Calculated properties

DFT-PBEsol predicts that trigonal ordered PbS0.5Se0.5 (P3m1) has a lowest zone-center optical phonon frequency (negative if imaginary) of 32.74 cm^-1.
DFT-PBE predicts that monoclinic Al6N5P (Cm) has a mean atomic volume of 12 Å³ per atom.
vdW-DF-cx predicts that tetragonal TlCu2S2 (I4/mmm) has a density of states N(E) averaged over approximately E_F ± 0.2 eV of 0.591 states/eV per atom.
MACE-MPA-0 (machine-learned potential) predicts that rhombohedral TiMg2SiO6 (R3) has a C44 of 77.14 GPa, a Poisson's ratio from the Hill-averaged bulk and shear moduli of 0.264, a longitudinal acoustic velocity (polycrystalline average) of 8.852 km s⁻¹, a shear sound speed (polycrystalline) of 5.015 km s⁻¹ and a Θ_D (elastic) of 776.1 K.
PET-OMat-S (machine-learned potential) predicts that Ta5MoC3N3 (P3m1) (-2% uniaxial strain along [11-20]) has a mean atomic volume of 11 Å³ per atom.
DFT (r2SCAN) gives tetragonal Ga4N2PAs (I-42m) (+3% (110) biaxial strain) an a-axis length of 5.089 Å, a lattice constant c of 10.33 Å, a mass per unit volume of 5.129 g cm⁻³, a mean NN distance of 2.146 Å, a shortest bond length from N to its first coordination sphere of 2.061 Å and a longest N bond length in the first coordination shell of 2.116 Å.
HSEsol predicts that Sc3AlN4 (Cmmm) (-1.6% biaxial strain in the (001) plane) has a theoretical E_g (direct) of 1.071 eV.
DFT-PBEsol predicts that orthorhombic ordered Sn0.25Si0.75O2 (Immm) (remark: without LO-TO splitting) has a maximum zone-center phonon frequency (no LO-TO splitting) of 912 cm^-1.
DFT-PBEsol predicts that monoclinic Ag5In3S4 (Cm) (at 1 GPa) has an a-axis length of 8.405 Å, a b-axis lattice constant of 7.004 Å, a lattice constant c of 10.14 Å, a mass per unit volume of 5.797 g cm⁻³, a mean NN distance of 2.431 Å and a shortest bond length from S to its first coordination sphere of 2.342 Å.
DFT-PBEsol predicts that orthorhombic WTiSi4 (Amm2) has a mean atomic volume of 14 Å³ per atom.
EAM (force field) predicts that L10 FePd has a C44 of 85.22 GPa, a Poisson's ratio from the Hill-averaged bulk and shear moduli of 0.357, a longitudinal acoustic velocity (polycrystalline average) of 4.971 km s⁻¹, a shear sound speed (polycrystalline) of 2.346 km s⁻¹ and a Θ_D (elastic) of 331.3 K.
PET-OMat-S (machine-learned potential) gives α-Cr2Zr a mean atomic volume of 15 Å³ per atom. Experiment gives it a volume of 15.65 Å³/atom (diffraction).
DFT (r2SCAN) gives monoclinic VTa3O10 (Pm) (uniaxial strain ∥ [100]: -1%) a mean atomic volume of 13 Å³ per atom.
DFT-PBEsol gives CsRbSnBr3I3 (C2) a mean atomic volume of 39 Å³ per atom.
MACE-MPA-0 (machine-learned potential) gives rhombohedral FeTiO3 (R3c) (+1% (0001) biaxial strain) a ΔE vs. the undeformed cell of 1.567 meV atom⁻¹ and a mean in-plane stress (negative in compression) of 2.321 GPa.
DFT-PBE gives VCo2NiSi2 (Pmn21) (at 4 GPa) a mean atomic volume of 12 Å³ per atom.
DFT-PBE predicts that LaYAl2O6 (P4/mmm) has a theoretical energy band gap of 3.2 eV.
DFT-PBE predicts that cubic SnNi4V4Si3 (P-43m) (uniaxial strain ∥ [111]: -1.6%) has a density of states N(E) averaged over approximately E_F ± 0.4 eV of 0.921 states/eV per atom, a spin polarisation near the Fermi level of 72.77 %, a largest on-site spin moment of 1.194 μB, a ΔE vs. the undeformed cell of 2.374 meV atom⁻¹ and a uniaxial stress (tension positive) of -3.189 GPa.
rigid-ion Morse (force field) gives MgZn5O6 (C222) (+3% uniaxial strain along [001]) a mean atomic volume of 12 Å³ per atom.
HSE06@PBE predicts that hexagonal ZnCsBr3 (P63/mmc) has a theoretical E_g (direct) of 4.562 eV.
LAK gives zincblende SiC (at 2.5 GPa) a mean atomic volume of 10 Å³ per atom. Experimentally, SiC (F-43m) at ambient pressure has a volume of 10.35 Å³/atom (diffraction).
HSE06@PBE predicts that Al2AsSb (R3m) (+1% biaxial strain in the (0001) plane, other dimensions held) has a theoretical E_g (direct) of 0.994 eV.
PBE0 gives tetragonal Ti4CaSrBa2O12 (I4/mmm) (+1% (110) biaxial strain) a theoretical energy band gap of 4.1 eV.
DFT-PBE gives NbWO4 (Cmmm) (+1.6% biaxial strain in the (001) plane) an a-axis length of 7.147 Å, a b-axis lattice constant of 7.215 Å, a lattice constant c of 2.767 Å, a mass per unit volume of 7.932 g cm⁻³, a mean NN distance of 2.032 Å and a shortest bond length from W to its first coordination sphere of 1.995 Å.